PBEsol gives Mn2Fe3Ni2 (I4mm) (remark: doubtful: the cells may be in different spin or electronic states, so their differences needn't come from the stated change) a N(E) within ~0.2 eV of E_F of 1.132 states/eV per atom, a degree of spin polarisation around E_F of -20.55 % and a largest local spin magnetic moment μ_spin of 2.283 Bohr magnetons.
PBEsol predicts that FeCo8 (I4/mmm) (+2% uniaxial strain along [100]) has a N(E) within ~0.2 eV of E_F of 1.058 states/eV per atom, a degree of spin polarisation around E_F of -69.83 %, a largest local spin magnetic moment μ_spin of 2.560 Bohr magnetons, an energy relative to the unstrained structure of 3.427 meV per atom and a uniaxial normal stress (compression negative) of 5.107 GPa.
WC gives cubic NbAg₇ (Fm-3m, no. 225) (remark: doubtful: a missing or small moment may come from starting with too little spin, or none) a N(E) within ~0.2 eV of E_F of 1.204 states/eV per atom.
r2SCAN+rVV10 gives cubic RaSrCaFeO₆ (F-43m, no. 216) a N(E) within ~0.2 eV of E_F of 0.411 states/eV per atom, a degree of spin polarisation around E_F of -99.93 % and a largest local spin magnetic moment μ_spin of 2.378 Bohr magnetons.
BEEF-vdW gives orthorhombic SrAuGe₂ (Cmcm, no. 63) a N(E) within ~0.2 eV of E_F of 0.389 states/eV per atom.
HSE06+D3(BJ) gives InTe2 (P63/mmc) a N(E) within ~0.2 eV of E_F of 0.402 states/eV per atom and a total energy with respect to the Cmcm structure of 157.0 meV per atom.
r2SCAN gives tetragonal Ta₂CrZn (P4/mmm, no. 123) a N(E) within ~0.2 eV of E_F of 0.379 states/eV per atom, an avg. Fermi velocity v_F of 3.030 10⁵ m/s, a Voigt–Reuss–Hill shear modulus of 74.79 GPa, a Hill Young's modulus E_H of 199.3 GPa, an elastic stiffness coefficient c11 of 323.0 GPa and an elastic stiffness coefficient c12 of 142.1 GPa.
TM gives monoclinic Ni₃In₂Te₂ (C2/m, no. 12) (+0.5% biaxial strain in the (100) plane) a N(E) within ~0.2 eV of E_F of 0.488 states/eV per atom.
r2SCAN+SOC gives Nb6ZnBi2 (P-62m) (on the lattice of Zr6ZnBi2) a N(E) within ~0.2 eV of E_F of 0.737 states/eV per atom.
Experiment gives FePt (P4/mmm) an ordered moment of 2.8 μB (for Fe, by neutron diffraction, on a bulk sample). PBEsol gives L10 iron platinum a N(E) within ~0.2 eV of E_F of 0.635 states/eV per atom, an avg. Fermi velocity v_F of 5.078 10⁵ m/s, a degree of spin polarisation around E_F of -36.41 % and a largest local spin magnetic moment μ_spin of 2.819 Bohr magnetons.
r2SCAN+rVV10 gives tetragonal Sc₅RuPd₄ (P4/mmm, no. 123) a N(E) within ~0.2 eV of E_F of 0.478 states/eV per atom.
r2SCAN+D3(BJ) gives orthorhombic Cu₂SnTe₃ (Imm2, no. 44) (at 3 GPa) a N(E) within ~0.2 eV of E_F of 0.069 states/eV per atom.
r2SCAN-L predicts that monoclinic Ir₃Sn₄ (C2/m, no. 12) (-3.6% uniaxial strain along [100]) has a N(E) within ~0.2 eV of E_F of 0.526 states/eV per atom.
PBEsol gives tetragonal Co₃Ni₄ (I4/mmm, no. 139) (+0.8% uniaxial strain along [001]) a N(E) within ~0.2 eV of E_F of 1.090 states/eV per atom, a degree of spin polarisation around E_F of -71.69 %, a largest local spin magnetic moment μ_spin of 1.661 Bohr magnetons, an energy relative to the unstrained structure of 0.343 meV per atom and a uniaxial normal stress (compression negative) of 1.653 GPa.
r2SCAN gives tetragonal Cs₂MoBr₅I (I4mm, no. 107) (-2.25% biaxial strain in the (001) plane) a N(E) within ~0.2 eV of E_F of 0.601 states/eV per atom, a degree of spin polarisation around E_F of 100 % and a largest local spin magnetic moment μ_spin of 1.786 Bohr magnetons.
r2SCAN-L predicts that Sr2Au4AgSn3 (P-4m2) has a N(E) within ~0.2 eV of E_F of 0.356 states/eV per atom.
r2SCAN gives hexagonal Fe₆In₂SnSb (P-6m2, no. 187) a N(E) within ~0.2 eV of E_F of 0.627 states/eV per atom, a degree of spin polarisation around E_F of -59.60 % and a largest local spin magnetic moment μ_spin of 2.919 Bohr magnetons.
PBEsol+D3(BJ) gives tetragonal CaCuOSe (P4/nmm, no. 129) (on the lattice of CaCuOTe) (remark: doubtful) a N(E) within ~0.2 eV of E_F of 0.901 states/eV per atom.
WC predicts that L12 NbCo₃ (-1.6% uniaxial strain along [001]) has a N(E) within ~0.2 eV of E_F of 0.983 states/eV per atom and an avg. Fermi velocity v_F of 2.626 10⁵ m/s.
MN15-L predicts that orthorhombic Nb₂TaVGe₂ (Immm, no. 71) has a N(E) within ~0.2 eV of E_F of 0.572 states/eV per atom.
LDA predicts that Cu7Si2 (P-3m1) has a N(E) within ~0.2 eV of E_F of 0.238 states/eV per atom.
PBEsol predicts that In4C3 (R-3m) (+1.5% uniaxial strain along [11-20]) has a N(E) within ~0.2 eV of E_F of 0.051 states/eV per atom, an energy relative to the unstrained structure of 1.664 meV per atom and a uniaxial normal stress (compression negative) of 2.199 GPa.
LDA predicts that orthorhombic copper germanide (+2% biaxial strain in the (001) plane, other dimensions held) has a N(E) within ~0.2 eV of E_F of 0.268 states/eV per atom.
r2SCAN gives orthorhombic MnPt₄Cd₃ (Pmmm, no. 47) (on the lattice of MnPt4Zn3) a N(E) within ~0.2 eV of E_F of 0.198 states/eV per atom, a degree of spin polarisation around E_F of -9.89 % and a largest local spin magnetic moment μ_spin of 4.083 Bohr magnetons.
r2SCAN predicts that orthorhombic AgCuAu₂Sn₂ (Immm, no. 71) (-2% uniaxial strain along [100]) has a N(E) within ~0.2 eV of E_F of 0.322 states/eV per atom, an energy relative to the unstrained structure of 1.380 meV per atom and a uniaxial normal stress (compression negative) of -0.867 GPa.
r2SCAN-L predicts that cubic RhPt₃ (Pm-3m, no. 221) (+1.2% biaxial strain in the (001) plane) has a N(E) within ~0.2 eV of E_F of 1.894 states/eV per atom, an avg. Fermi velocity v_F of 3.199 10⁵ m/s, an energy relative to the unstrained structure of 3.194 meV per atom and a mean in-plane stress (negative in compression) of 2.932 GPa.
r2SCAN gives rhombohedral MnFe₃Si₄ (R3, no. 146) (+0.8% biaxial strain in the (0001) plane) a N(E) within ~0.2 eV of E_F of 0.574 states/eV per atom, a degree of spin polarisation around E_F of -78.19 % and a largest local spin magnetic moment μ_spin of 1.987 Bohr magnetons.
PBEsol gives hexagonal BaRu₃Cu₂ (P6/mmm, no. 191) a N(E) within ~0.2 eV of E_F of 1.164 states/eV per atom, a Voigt–Reuss–Hill shear modulus of 42.45 GPa, a Hill Young's modulus E_H of 116.5 GPa, an elastic stiffness coefficient c11 of 201.6 GPa, an elastic stiffness coefficient c12 of 158.5 GPa and an elastic stiffness coefficient c13 of 101.5 GPa.
r2SCAN predicts that PdAuSb2 (P-3m1) (at 1 GPa) has a N(E) within ~0.2 eV of E_F of 0.391 states/eV per atom and an avg. Fermi velocity v_F of 8.009 10⁵ m/s.
mBEEF predicts that monoclinic In₃PSb₂ (Cm, no. 8) (remark: doubtful: the cells may differ in a second way, such as a distortion that only some of them made, so their differences needn't come from the stated change) has a N(E) within ~0.2 eV of E_F of 0.319 states/eV per atom.
r2SCAN+SOC predicts that tetragonal ScIrCoB₂ (I-4m2, no. 119) has a N(E) within ~0.2 eV of E_F of 0.421 states/eV per atom.
HSE12s predicts that monoclinic Au₄Ag₂Cd₃ (C2/m, no. 12) (-0.8% biaxial strain in the (010) plane) has a N(E) within ~0.2 eV of E_F of 0.245 states/eV per atom, an energy relative to the unstrained structure of 1.105 meV per atom and a mean in-plane stress (negative in compression) of -1.375 GPa.